Computed values

When CrMnO2F2 [Cmmm] is calculated with r²SCAN+rVV10, the net magnetic moment μ is 1.17 Bohr magnetons per atom.
We ran DD-r²SCANH on BeCuGaS3 [Cc] (on the lattice of BeCuGaSe3) and found that its calculated Eg is 2.10 eV.
When KFeHf2O6 [Amm2] is calculated with PET-OMat-S (machine-learned potential) (remark: not the ground state), the mean atomic volume is 14.0 Å^3/atom.
When HgMg7S6Se2 [P3m1] is calculated with PET-OMat-S (machine-learned potential) (remark: without LO-TO splitting), the highest Γ-point phonon frequency is 382 cm⁻¹.
We ran r²SCAN+rVV10 on ScGe2InTe5 [P3m1] and found that its ΔEf is -0.49 eV per atom.
We ran MS1 on Na2ZrSeO6 [R-3] ((0001) plane strained biaxially by -1%) and found that its strain energy is 1.816 meV atom⁻¹ and its direction-averaged in-plane stress σip (positive for tension) is -3.010 GPa.
We ran r²SCAN+SOC on La2Pd4Al3Si [P-4m2] and found that its ΔEf is -0.90 eV per atom.
When V2MoO8 [P1] (chemically ordered, P1) is calculated with GGA-PBEsol, the average electron effective mass is 0.92 m₀.
We ran GGA-PBEsol on Zr2ZnC [P6_3/mmc] and found that its ΔEf is -0.55 eV per atom.
When V2Ru3Ir3 [R-3m] (under +1.8% shear between [0001] and [11-20]) is calculated with HSE06, the strain energy is 2.004 meV atom⁻¹ and the τ is 2.732 GPa.
When FePdNi6 [P4/mmm] is calculated with HSE06, the net magnetic moment μ is 1.07 Bohr magnetons per atom.
We ran mBJ on Nb2SbO7F [Cmmm] ((001) plane strained biaxially by -1.5%) and found that its hole conductivity effective mass (directional harmonic mean) is 2.702 m₀.
When Zn4SeSTe2 [Aem2] is calculated with PET-MAD-S 1.6+D3(BJ) (machine-learned potential), the shear modulus (VRH average) is 27.79 GPa, the VRH Young's modulus is 71.93 GPa, the Poisson's ratio (Voigt–Reuss–Hill average) is 0.294, the speed of sound (longitudinal, polycrystalline) is 4.200 km/s, the aggregate shear-wave velocity VS is 2.268 km/s and the θD from elastic constants is 260.9 K.
When ordered Hf0.5Zr0.5O2 [I4_1/a] ((001) plane strained biaxially by -1%) is calculated with HSE06@PBE, the calculated Eg is 6.33 eV.
We ran M08-SO on Mg2Zn3S4Te [R3m] and found that its optical absorption threshold at 10 per micron is 5.554 eV, its reflectance at 589 nm is 12.78 %, its index of refraction at 589 nm is 2.113, its Im(ñ) at 589 nm is 0.000, its index of refraction at 193 nm is 2.903 and its Im(ñ) at 193 nm is 0.363.
When FeNiCu2 [I-4m2] is calculated with GGA-PBEsol, the calculated density is 9.037 g/cm3, the nearest-neighbor distance averaged over all atoms is 2.500 Å, the a-axis lattice constant is 3.552 Å, the c-axis lattice parameter is 7.040 Å and the mean distance between the nickel site and the 12 closest atoms is 2.504 Å.
When CsLaOTe [R3m] is calculated with GGA-PBEsol, the θD from elastic constants is 178.7 K.
We ran HSE06 on MgSnBi2 [Pmmn] (remark: doubtful: it includes the strain energy of another functional's geometry) and found that its ΔEf is -0.01 eV per atom.
When BeCdHgSe3 [Cm] is calculated with HSE06, the calculated density is 6.311 g/cm3, the nearest-neighbor distance averaged over all atoms is 2.377 Å, the a-axis lattice constant is 13.61 Å, the lattice parameter b is 4.054 Å, the c-axis lattice parameter is 5.911 Å and the lattice angle β of the conventional cell is 115.6 °.
We ran GGA-PBEsol on MgZn2O3 [P3m1] (+2.4% uniaxial strain along [11-20], other dimensions held) and found that its lowest optical phonon frequency at Γ (imaginary shown as negative) is 55.90 cm⁻¹.
When Fe3Co4Si [I4/mmm] is calculated with GGA-PBEsol, the electronic density of states near the Fermi level (within about 0.2 eV) is 0.772 states/eV per atom, the spin polarization near the Fermi level is -47.93 %, the shear modulus (VRH average) is 92.39 GPa, the VRH Young's modulus is 242.9 GPa, the elastic stiffness constant C11 is 369.0 GPa and the elastic stiffness constant C12 is 71.81 GPa.
When V3BC3 [Imm2] is calculated with HSE06, the electronic density of states near the Fermi level (within about 0.2 eV) is 0.469 states/eV per atom.
We ran r²SCAN on Cd2SnO3 [P-3m1] and found that its ΔEf is -1.08 eV per atom.
In experiments on ZnWO4 (wolframite, P2/c), a = 4.68, b = 5.712, c = 4.933 Å (powder x-ray diffraction, on the paper's own axes). In experiments on unstrained ZnWO4 (sanmartinite, P2/c), the density is 7.872 g/cm³ (X-ray density). We ran HSE06 on ZnWO4 [P2/c] ((010) plane strained biaxially by -1%) and found that its a-axis lattice constant is 4.658 Å, its lattice parameter b is 5.808 Å, its c-axis lattice parameter is 4.881 Å, its calculated density is 7.880 g/cm3, its nearest-neighbor distance averaged over all atoms is 1.866 Å and its shortest bond length from O to its first coordination sphere is 1.786 Å.
When La2Ag2AlInGa4 [Pmm2] is calculated with GGA-PBEsol, the mean atomic volume is 20.9 Å^3/atom.
We ran r²SCAN on Sr2WAgO6 [C2/m] (+3.6% uniaxial strain along [001]) and found that its calculated Eg is 0.00 eV.
As measured, C (phase not stated) at ambient pressure has a band gap of 5.4 eV. We ran GFN1-xTB (tight binding) on rhombohedral graphite (C) [R-3m] (under 4 GPa pressure) and found that its calculated Eg is 0.00 eV.
When C9H11ClN2O [P-1] (under 0.5 GPa pressure) is calculated with HISS (remark: doubtful), the hole conductivity effective mass (directional harmonic mean) is 1.641 m₀.
When SnZrSe2Te2 [Cm] is calculated with HSE06+D3(BJ), the electronic density of states near the Fermi level (within about 0.2 eV) is 0.160 states/eV per atom.
When Sr2Zn3Al5 [P-4m2] ((110) plane strained biaxially by -1.5%) is calculated with GGA-PBEsol (remark: doubtful), the electronic density of states near the Fermi level (within about 0.2 eV) is 0.340 states/eV per atom.
We ran SevenNet-0+D3(BJ) (machine-learned potential) on Ba2In2O5 [Ima2] (+2% uniaxial strain along [010]) and found that its strain energy is 1.884 meV atom⁻¹ and its applied uniaxial stress (σ > 0 for tension) is 1.761 GPa.
When TiFe2Al [P4/mmm] is calculated with PBEsol+SOC, the electronic density of states near the Fermi level (within about 0.2 eV) is 0.962 states/eV per atom, the largest on-site spin moment is 0.443 μB and the magnitude of the largest atomic orbital magnetic moment is 0.024 μB.